SnNb2GaSb2 [P-4m2]
functional: DFT (LDA)
ΔE<sub>f</sub>: -0.3 eV atom⁻¹

Cu<sub>3</sub>Pt [R-3m, No. 166]
functional: optB86b-vdW
remark: doubtful: it includes the strain energy of another functional's geometry
ΔE<sub>f</sub>: 0.0 eV atom⁻¹
experiment: Cu3Pt (Pm-3m): formation enthalpy -43.2 kJ/mol

Na<sub>2</sub>YAgI<sub>5</sub>Br [P1, No. 1]
functional: r2SCAN+D3(BJ)-ATM
ΔE<sub>f</sub>: -1.6 eV atom⁻¹

ordered Rb<sub>0.5</sub>Na<sub>0.25</sub>K<sub>0.25</sub>H [Cmmm, No. 65]
functional: DFT (LDA)
ΔE<sub>f</sub>: -0.2 eV atom⁻¹

In<sub>2</sub>Si<sub>4</sub>O<sub>11</sub> [P-1, No. 2]
functional: DFT (LDA)
remark: doubtful: it includes the strain energy of another functional's geometry
ΔE<sub>f</sub>: -2.6 eV atom⁻¹

Mg6TlGaN [F-43m]
functional: r2SCAN+D3(BJ)
ΔE<sub>f</sub>: -0.3 eV atom⁻¹

AlB<sub>4</sub>P<sub>3</sub>As<sub>2</sub> [R3m, No. 160]
functional: DFT-r2SCAN
ΔE<sub>f</sub>: -0.2 eV atom⁻¹

ordered Sr<sub>1.5</sub>Ca<sub>0.5</sub>NBr [R-3m, No. 166]
functional: DFT-r2SCAN
ΔE<sub>f</sub>: -1.5 eV atom⁻¹

Ag2ScPd2 [C2/m]
functional: DFT (LDA)
ΔE<sub>f</sub>: -0.5 eV atom⁻¹

PdRh<sub>2</sub> [I4/mmm, No. 139]
functional: DFT-r2SCAN
ΔE<sub>f</sub>: 0.1 eV atom⁻¹

TaWRu<sub>4</sub>Rh<sub>2</sub> [C2/m, No. 12]
functional: DFT-HSE06
ΔE<sub>f</sub>: -0.3 eV atom⁻¹

MgAg2Se4 [I41/a]
functional: WC
remark: doubtful: it includes the strain energy of another functional's geometry
ΔE<sub>f</sub>: -0.3 eV atom⁻¹

LaAuO<sub>3</sub> [P2<sub>1</sub>/m, No. 11]
functional: DFT-r2SCAN
ΔE<sub>f</sub>: -2.1 eV atom⁻¹

Mo<sub>2</sub>Co<sub>5</sub>Pt [Amm2, No. 38]
functional: DFT-r2SCAN
ΔE<sub>f</sub>: 0.0 eV atom⁻¹

ordered Hg<sub>0.25</sub>Zn<sub>0.5</sub>Cd<sub>0.25</sub>Te [Pm, No. 6]
functional: PBEsol+D3(BJ)
remark: doubtful: it includes the strain energy of another functional's geometry
ΔE<sub>f</sub>: -0.2 eV atom⁻¹

In<sub>2</sub>BiAs [I-42d, No. 122]
functional: DFT-r2SCAN
ΔE<sub>f</sub>: -0.2 eV atom⁻¹

Cs<sub>2</sub>HgClBr<sub>3</sub> [Immm, No. 71]
functional: PET-OMAD-S (machine-learned potential)
ΔE<sub>f</sub>: -1.4 eV atom⁻¹

Mo<sub>2</sub>Sn<sub>3</sub>Pb [Fmm2, No. 42]
functional: BEEF-vdW
ΔE<sub>f</sub>: 0.2 eV atom⁻¹

RbInC<sub>2</sub>O<sub>6</sub> [R-3, No. 148]
functional: DFT-r2SCAN
ΔE<sub>f</sub>: -1.8 eV atom⁻¹

Mg<sub>2</sub>Hf<sub>4</sub>CN [P-3m1, No. 164]
functional: optB86b-vdW
ΔE<sub>f</sub>: -0.7 eV atom⁻¹

PbZn<sub>3</sub>SSe<sub>3</sub> [Pmm2, No. 25]
functional: PET-OMat-S (machine-learned potential)
ΔE<sub>f</sub>: -0.6 eV atom⁻¹

LiCdAs [P6<sub>3</sub>mc, No. 186]
functional: DFT-r2SCAN
ΔE<sub>f</sub>: -0.5 eV atom⁻¹

Pd2Cu2Zn [I4/mmm]
functional: SCAN
remark: doubtful: it includes the strain energy of another functional's geometry
ΔE<sub>f</sub>: -0.3 eV atom⁻¹

ordered MoS<sub>0.5</sub>SeTe<sub>0.5</sub> [P3m1, No. 156]
functional: DFT-r2SCAN
remark: doubtful: it includes the strain energy of another functional's geometry
ΔE<sub>f</sub>: -0.4 eV atom⁻¹

Li<sub>2</sub>HgSiSe<sub>4</sub> [I-4, No. 82]
functional: DFT-PBEsol
ΔE<sub>f</sub>: -0.7 eV atom⁻¹

CaLu<sub>2</sub>AlO [P4/mmm, No. 123]
functional: SCAN+rVV10
ΔE<sub>f</sub>: -1.4 eV atom⁻¹

Rh<sub>3</sub>Ir [Pm-3m, No. 221]
functional: PET-OMat-S (machine-learned potential)
ΔE<sub>f</sub>: 0.0 eV atom⁻¹

W<sub>2</sub>CuNi [P4/mmm, No. 123]
functional: revTPSS
ΔE<sub>f</sub>: 0.2 eV atom⁻¹

Ti<sub>4</sub>BN<sub>3</sub> [Pm-3m, No. 221]
functional: mBEEF
ΔE<sub>f</sub>: -1.5 eV atom⁻¹

V<sub>4</sub>GaC<sub>2</sub>P [P-6m2, No. 187]
functional: r2SCAN+D3(BJ)-ATM
ΔE<sub>f</sub>: -0.7 eV atom⁻¹

LiScAuGa [F-43m, No. 216]
functional: PET-OMat-S (machine-learned potential)
ΔE<sub>f</sub>: -0.6 eV atom⁻¹

ZnHOF [Pmn2<sub>1</sub>, No. 31]
functional: DFT-PBEsol
ΔE<sub>f</sub>: -1.7 eV atom⁻¹